Calculated properties

[N12] Hf5Ti2N3 (R-3m, #166): volume = 14.8 Å³ per atom
[HSE03] CdCr2Se4 (Fd-3m), on the lattice of CdCr2S4: net magnetic moment = 0.86 μB per atom [lab value: unstrained CdCr2Se4 (spinel, Fd-3m): saturation moment per atom = 0.854 μB]
[DFT-PBEsol] Be2ZnSe2Te (I-4m2): bulk modulus = 68 GPa
[DFT-PBEsol] LaNiBi (P6_3/mmc, #194): volume = 24.1 Å³ per atom
[DFT (LDA)] Nb2Mo2AgCu3 (P4mm, #99) (remark: doubtful: it includes the strain energy of another functional's geometry): formation energy = 0.27 eV per atom
[DFT-r2SCAN] Ti3Co5Al2 (P4/mmm, #123), (001) plane strained biaxially by +2.4% (remark: doubtful): net magnetic moment = 0.32 μB per atom
[DFT-HSE06] stannite Ag2ZnSiSe4 (I-42m, #121), (001) plane strained biaxially by -0.5%: strain normal to the (001) plane = 0.558 %
[DFT (LDA)] CuO2 (Cmcm, #63): computed band gap = 0.00 eV
[DFT-PBEsol] Sr2YSbO6 (P2_1/c, #14), at a pressure of 8 GPa (remark: doubtful): hole mass (harmonic mean over directions) = 1.930 m_e
[AM05] V (Im-3m), +2% biaxial strain in the (111) plane: density of states within about 0.2 eV of the Fermi level = 1.683 states/eV per atom, mean Fermi velocity = 4.122 10⁵ m/s, energy relative to the unstrained cell = -0.121 meV/atom, mean in-plane stress, positive in tension = 0.532 GPa
[DFT (LDA)] In2O2ClBr (Pmm2, #25): computed smallest direct gap = 2.143 eV
[DFT-PBEsol] PdAu3Sn6 (P3m1), -0.8% biaxial strain in the (0001) plane: energy relative to the unstrained cell = 1.370 meV/atom, mean in-plane stress, positive in tension = -0.977 GPa
[DFT-PBEsol] Mg4Sn2STe5 (P3m1): bulk modulus = 51 GPa
[MS-B86bl] SrCu (Pm-3m, #221): volume = 27.2 Å³ per atom
[PET-OMat-S (machine-learned potential)] Co2CuNi2Al5 (Amm2, #38): shear modulus (Hill average) = 76.94 GPa, Young's modulus (Hill average) = 198.0 GPa, Poisson's ratio (Hill average) = 0.286, longitudinal speed of sound in a polycrystal = 6.566 km/s, transverse speed of sound in a polycrystal = 3.592 km/s, elastic Debye temperature = 519.7 K
[r²SCAN+rVV10] PdSnS2Te (C2/m, #12): volume = 26.2 Å³ per atom
[DFT-PBEsol] CrIr3Ru2 (Amm2, #38): volume = 13.3 Å³ per atom
[PBEsol+SOC] Ca2AgPt3 (R-3m, #166): density of states within about 0.2 eV of the Fermi level = 0.592 states/eV per atom
[AM05] MgMo5S8 (F-43m, #216), in the unit cell of MgMo5Se8: density of states within about 0.4 eV of the Fermi level = 0.578 states/eV per atom
[DFT-r2SCAN] In2Ga3Al3As8 (P3m1), P3m1 order with 20% unlike pairs: computed smallest direct gap = 0.744 eV
[DFT-HSE06] Ca4Ir2Co2AlGa (C2, #5): net magnetic moment = 0.33 μB per atom
[mTASK] Na2PtC6N6 (P-31m, #162), (0001) plane strained biaxially by +1% (remark: doubtful): hole mass (harmonic mean over directions) = 4.490 m_e
[PET-OMAD-S (machine-learned potential)] InGaAl5As7 (R3m, #160), in the unit cell of InGaAl5P7: bulk modulus = 106 GPa
[PET-OMAD-S (machine-learned potential)] NbMoIr6 (P-6m2): shear modulus (Hill average) = 178.7 GPa, Young's modulus (Hill average) = 456.0 GPa, elastic constant C11 = 581.5 GPa, elastic constant C12 = 222.2 GPa, elastic constant C13 = 199.0 GPa, elastic constant C33 = 655.0 GPa
[TASK] MgCdZn4Te6 (P3m1): mean electron effective mass = 0.16 electron masses
[DFT-HSE06] NiAgPt (Imma, #74), at a pressure of 4.5 GPa: net magnetic moment = 0.32 μB per atom
[DFT (LDA)] V7Rh (I4/mmm, #139): density of states within about 0.2 eV of the Fermi level = 0.866 states/eV per atom
[MACE-MPA-0 (machine-learned potential)] hexagonal La2O2S, (0001) plane strained biaxially by +1.5%: volume = 20.3 Å³ per atom [lab value: unstrained La2O2S (P-3m1): volume = 19.70 Å³/atom (diffraction)]
[DFT-PBEsol] Rb2Hg3Pb2S8 (P-1, #2) (remark: doubtful): mean electronic relative permittivity = 7.831, long-wavelength refractive index (mean over directions) = 2.798
[DFT-r2SCAN] MgSc2GeO6 (R3, #146), in the unit cell of MgSc2HfO6: computed band gap = 4.37 eV
[AM05] CsPbI3 (Cmcm, #63) (remark: doubtful): mean electron effective mass = 0.34 electron masses
[DFT-PBEsol] MnCu4Al5 (P4/mmm, #123), (100) plane strained biaxially by -1.5%: volume = 12.6 Å³ per atom